Computed values

| compound | space group | case | method | remark | result | observed |
|---|---|---|---|---|---|---|
| As1 Br5 Cs2 | I4mm | - | DD-r2SCANH | - | calculated largest spacing between adjacent energy levels near the Fermi level 4.710 eV; calculated E$_{LUMO}$ − E$_{HOMO}$ 4.710 eV | - |
| BaRh$_2$In$_5$ | Immm | - | DFT-LDA | - | density of electronic states g(E) within roughly 0.2 eV on either side of the Fermi level 0.512 states/eV per atom | - |
| Ba$_2$Zn$_4$Ga$_3$Ge | C222 | Cd-for-Ga substitution (CdGa) (5-fold site), 1 out of 9 | r²SCAN | - | lattice parameter along the a axis 6.377 Å; b-axis length 6.385 Å; length of lattice vector c 10.90 Å; average distance from the impurity site to the 5 nearest atoms 2.840 Å; volume change per atom 1.341 % | - |
| SrAg2Te2 | P-3m1 | (11-20) surface, 13.9 Å film | r2SCAN+rVV10 | - | surface energy σ 0.52 J/m² | - |
| Rh2O3 | Pbcn | - | HSE | - | lattice parameter along the a axis 7.222 Å; b-axis length 5.146 Å; length of lattice vector c 5.367 Å; ρ 8.452 g/cm3; mean NN distance 1.992 Å; shortest interatomic distance d$_{min}$ 1.976 Å | a = 7.243, b = 5.169, c = 5.381 Å (diffraction, on the paper's own axes), density 8.36 g/cm³ (II, orthorhombic Pbna, 298 K, X-ray density) |
| Mg$_4$IrRhSn$_2$ | P$\bar{6}$m2 | Ni-for-Rh substitution (NiRh), 1 out of 4 | r²SCAN | - | lattice parameter along the a axis 4.524 Å; length of lattice vector c 8.603 Å; average distance from the impurity site to the 11 nearest atoms 2.862 Å; volume change per atom -0.565 % | - |
| ScAuGa | P$\bar{6}$2m | Zn-for-Ga substitution (ZnGa), 11.1% Zn doping | vdW-DF-C09 | - | density of electronic states g(E) within roughly 0.4 eV on either side of the Fermi level 0.376 states/eV per atom | - |
| Fe5Co3 | R-3m | Ru substituting for Fe (next to 5 Co and 3 Fe), 1 in 20 | GAM | doubtful: it includes the strain energy of another functional's geometry | substitution energy E$_{sub}$ 0.50 eV | - |
| TaMoCo$_4$Pt$_2$ | Amm2 | neutral antisite Pt on the Ta sublattice (PtTa), 32-site supercell, all Δμ = 0 relative to the elemental phases | r²SCAN | - | defect formation energy 1.57 eV | - |
| CoAl$_5$ | P$\bar{3}$m1 | - | HSE | doubtful: the cells may be in different spin or electronic states, so their differences needn't come from the stated change | spin polarization around the Fermi energy -12.44 %; maximum local spin moment 1.406 μ_B | - |
| Ba3CaRu2O9 | P63/mmc | neutral Ni interstitial, 30-atom cell | GGA-PBEsol | not the ground state | calculated E$_{LUMO}$ − E$_{HOMO}$ 0.000 eV | - |
| Mg$_4$CuO$_5$ | I4/mmm | (110)-oriented surface, t$_{film}$ = 6.3 Å | SevenNet-0 (machine-learned potential) | - | surface energy σ 0.75 J/m² | - |
| Hf2ZrTaSi2 | Fmm2 | Nb substituting for Hf, 1 in 12 | r²SCAN | - | substitution energy E$_{sub}$ 0.29 eV | - |
| TiTa | P4/mmm | (110)-oriented surface, t$_{film}$ = 8.2 Å | GGA-PBEsol | - | surface energy σ 2.19 J/m² | - |
| ScSbSeTe$_2$ | - | Br-for-Se substitution (BrSe) in a sheet, 1 out of 4 | N12 | - | work function 3.86 eV | - |
| Zr$_2$VS$_4$Te$_2$ | Cm | neutral antisite vanadium on the Zr sublattice (4-fold site), supercell size: 27 atoms | r²SCAN | - | density of electronic states g(E) within roughly 0.4 eV on either side of the Fermi level 0.383 states/eV per atom; spin polarization around the Fermi energy 59.61 %; total spin moment m$_s$ of the cell 5.375 μ_B; maximum local spin moment 1.509 μ_B | - |
| HfAlC2 | P4/mmm | neutral C vacancy (next to 4 Al and 2 Hf), 32-atom cell | HSE | - | density of electronic states g(E) within roughly 0.4 eV on either side of the Fermi level 0.305 states/eV per atom | - |
| BeZnSe2 | Pna21 | Cl substituting for Se (site 1 of 2), 1 in 16 | HSE | - | lattice parameter along the a axis 6.525 Å; b-axis length 7.725 Å; length of lattice vector c 6.325 Å; average distance from the impurity site to the 4 nearest atoms 2.458 Å; volume change per atom 0.238 % | - |
| magnesium titanate | P$\bar{1}$ | (001)-oriented surface, t$_{film}$ = 10.1 Å | HSE | - | ionization energy 8.08 eV | - |
| CaAuCuGe$_2$ | I$\bar{4}$m2 | - | PET-OMAD-S (machine-learned potential) | - | formation energy per atom -0.44 eV atom⁻¹ | - |
| Ga$_4$Al$_4$TeSe$_3$S$_4$ | P3m1 | - | r2SCAN+D3(BJ) | - | formation energy per atom -0.81 eV atom⁻¹ | - |
| Li$_4$Ca$_2$MgSi$_2$N$_6$ | C2/m | As-for-N substitution (AsN) (7-fold site), 16.7% As doping | GLLB-SC | - | calculated largest spacing between adjacent energy levels near the Fermi level 4.294 eV; calculated E$_{LUMO}$ − E$_{HOMO}$ 4.294 eV | - |
| MgInBi | F$\bar{4}$3m | (110)-oriented surface, t$_{film}$ = 5.0 Å | HSEsol | doubtful: it includes the strain energy of another functional's geometry | surface energy σ 0.53 J/m² | - |
| GeS2 | I-42d | Br substituting for S, 1 in 32 | HSE | - | lattice parameter along the a axis 5.763 Å; length of lattice vector c 9.121 Å; average distance from the impurity site to the 2 nearest atoms 2.497 Å; volume change per atom 2.289 % | - |